Calculated properties

Compound & Symmetry & System & Functional & Remark & Cell volume per atom [Å³ per atom] & observed \\
\hline
Fe2PdPt3Ni2 & Cmmm & - & SevenNet-0 (machine-learned potential) & - & 13.5 & - \\
Pb2ZrSnO6 & Pmm2 & - & PBE & - & 14.6 & - \\
IrRu & Pm$\bar{3}$m & - & MACE-MPA-0 (machine-learned potential) & - & 14.9 & - \\
Mo$_3$WN$_4$ & P$\bar{3}$m1 & uniaxially strained by -0.75% along [0001] & PBEsol & - & 9.8 & - \\
rutile MoO$_2$ & - & uniaxially strained by -2% along [110] & PBE & - & 11.5 & unstrained MoO2 (P42/mnm): volume 11.02 Å³/atom (diffraction) \\
CdZnS2 & P-4m2 & P-4m2 order & Stillinger-Weber (force field) & - & 22.2 & - \\
4H-Ge & - & - & GFN1-xTB (tight binding) & - & 24.4 & Ge (Fd-3m): volume 22.64 Å³/atom (298 K, diffraction) \\
δ-WN & P$\bar{6}$m2 & uniaxially strained by +1.2% along [1$\bar{1}$00] & PET-MAD-S 1.6 (machine-learned potential) & - & 10.2 & unstrained WN (P-6m2): volume 10.23 Å³/atom (diffraction) \\
Ag$_3$Pd & Pnnm & - & PET-OMat-S (machine-learned potential) & - & 17.1 & - \\
hexagonal BaCl$_2$ & - & - & PET-OMAD-S (machine-learned potential) & - & 28.2 & BaCl2 (Fm-3m): volume 32.95 Å³/atom (diffraction) \\
HgZnSSe & P3m1 & - & PBEsol & - & 23.8 & - \\
PtAg & P3m1 & - & MACE-MPA-0 (machine-learned potential) & - & 16.6 & - \\
As & Cmce & - & PBE+D3(BJ) & - & 21.7 & volume 22.43 Å³/atom (diffraction) \\
BN & Fmm2 & uniaxially strained by +2% along [010] & GFN1-xTB (tight binding) & - & 9.5 & unstrained BN (F-43m): volume 5.91 Å³/atom (diffraction) \\
willemite-II Si$_3$N$_4$ & - & (111) in-plane biaxial strain of +2.4% & GFN1-xTB (tight binding) & - & 10.8 & unstrained Si3N4 (P63/m): volume 10.39 Å³/atom (150 K, diffraction) \\
Cr$_3$Mo$_3$Si$_2$ & R32 & - & PBE & - & 13.3 & - \\
wurtzite AlN & P6$_3$mc & - & CHGNet 0.3.0 (machine-learned potential) & - & 10.6 & volume 10.43 Å³/atom (diffraction) \\
Fe$_{17}$Y$_2$C$_3$ & R$\bar{3}$m & - & PBEsol & - & 11.5 & - \\
WHfO$_4$ & C2/m & - & MACE-MPA-0 (machine-learned potential) & doubtful: it relaxed to a cell whose proportions differ from the given one's by over 8% & 14.0 & - \\
SiGe & Pmm2 & (001) in-plane biaxial strain of +1.5% & PBE & - & 22.5 & - \\
TaTiSi & Pnma & - & MACE-MPA-0 (machine-learned potential) & - & 16.1 & - \\
SiGe5N8 & Pm & -1.5% uniaxial strain along [010] & PET-MAD-S 1.6 (machine-learned potential) & - & 11.9 & - \\
Nb$_3$TaP$_4$ & Pmm2 & - & PBE & - & 16.1 & - \\
HgZnTe$_2$ & P$\bar{4}$m2 & - & PET-MAD-S 1.6 (machine-learned potential) & - & 31.8 & - \\
AlSb & F-43m & - & PBE & - & 30.3 & volume 28.86 Å³/atom (diffraction) \\
hexagonal Sb$_2$Te & P$\bar{3}$m1 & - & PET-OMat-S (machine-learned potential) & - & 33.6 & - \\
SnMg$_2$SiO$_6$ & R3 & uniaxially strained by +3% along [0001] & MACE-MPA-0 (machine-learned potential) & - & 10.6 & - \\
VTiSiGe & Pm & (010) in-plane biaxial strain of +0.8% & PET-MAD-S 1.6 (machine-learned potential) & - & 14.5 & - \\
LiCdNiF6 & P-31c, #163 & - & PBE+U & - & 12.3 & - \\
Ga$_3$CdZn$_2$Sc$_3$O$_{12}$ & Cm & uniaxially strained by -3% along [010] & PBEsol & - & 11.5 & - \\
AlBN$_2$ & P$\bar{6}$m2 & - & rev-vdW-DF2 & - & 11.4 & - \\
Al$_3$Sc$_2$YN$_6$ & C2/m & (001) in-plane biaxial strain of -1% & PBEsol & - & 10.3 & - \\